Computed values

[DFT-r2SCAN] CoNi2Ga3 (P4/mmm), at 4 GPa: atomic volume = 11.5 Å3/atom
[DFT-HSE06] Pb2Ru (I4/mcm), at 4.5 GPa: atomic volume = 20.6 Å3/atom
[PET-OMat-S+D3(BJ) (machine-learned potential)] WMo2Se6 (Cm), at 1 GPa: atomic volume = 19.4 Å3/atom
[PET-OMAD-S (machine-learned potential)] HfScB4 (P6/mmm): atomic volume = 9.8 Å3/atom
[HSEsol] VZrTi2Ge2 (P-4m2): atomic volume = 16.3 Å3/atom
[r2SCAN+rVV10] tin ditelluride (R-3m): atomic volume = 31.8 Å3/atom
[DFT-PBEsol] wurtzite gallium monophosphide (P6_3mc), +1.2% biaxial strain in the (10-10) plane: atomic volume = 20.4 Å3/atom [expt.: unstrained GaP (F-43m): volume = 20.24 Å³/atom (diffraction)]
[DFT-HSE06] Pb2CdMgP4 (I-4): atomic volume = 26.6 Å3/atom